First-principles data

According to rVV10, C6H5IN2 (P-1) (at 4 GPa) has an atomic volume of 10.6 Å^3/atom.
At the PBEsol level, triclinic Zr4Pt2NiPd (#1) (ordering with P1 symmetry, 67% of pairs unlike) shows an atomic volume of 18.0 Å^3/atom.
At the rVV10 level, phenanthrene (C14H10) shows an atomic volume of 9.4 Å^3/atom. Measurements on it find a volume of 10.09 Å³/atom (diffraction).
According to HSE06, Ca2Ti2O5 (P4/mmm) has an atomic volume of 12.0 Å^3/atom.
At the SevenNet-l3i5 (machine-learned potential) level, orthorhombic ordered LaSc3Sb0.5As3.5 (#44) shows an atomic volume of 23.4 Å^3/atom.
At the LDA level, NaTlAs (C2/m) shows an atomic volume of 24.5 Å^3/atom.
At the PBEsol level, orthorhombic In5N2Sb3 (#44) (at 3 GPa) shows an atomic volume of 22.0 Å^3/atom.
At the PBEsol level, monoclinic LiP3O8 (#12) shows an atomic volume of 11.5 Å^3/atom.
According to PBEsol, orthorhombic RuCo4Ir3 (#47) has an atomic volume of 12.1 Å^3/atom.
According to PET-OMat-S (machine-learned potential), AgCu2In5 (Cm) has an atomic volume of 21.5 Å^3/atom.
At the r²SCAN level, rhombohedral ordered Hg0.25Zn0.75S0.75Te0.25 (#160) ((0001)-plane biaxial strain: -0.8%) shows an atomic volume of 22.8 Å^3/atom.
According to r²SCAN, tetragonal NaAgTlPO4 (#82) has an atomic volume of 14.6 Å^3/atom.
According to EAM (force field), hcp Mo (remark: doubtful: it relaxed to a cell whose proportions differ from the given one's by over 8%) has an atomic volume of 17.5 Å^3/atom. As measured, Mo (Im-3m) has a volume of 15.59 Å³/atom (diffraction).
At the MACE-MPA-0 (machine-learned potential) level, monoclinic BaTi2AlO6 (#8) (uniaxially strained by +2% along [001]) shows an atomic volume of 11.5 Å^3/atom.
At the r²SCAN level, tetragonal PtCuAl3 (#107) shows an atomic volume of 14.3 Å^3/atom.
According to PET-MAD-S 1.6+D3(BJ) (machine-learned potential), monoclinic C26H10F4S4 (#14) has an atomic volume of 11.3 Å^3/atom. As measured, it has a volume of 11.46 Å³/atom (113 K, diffraction).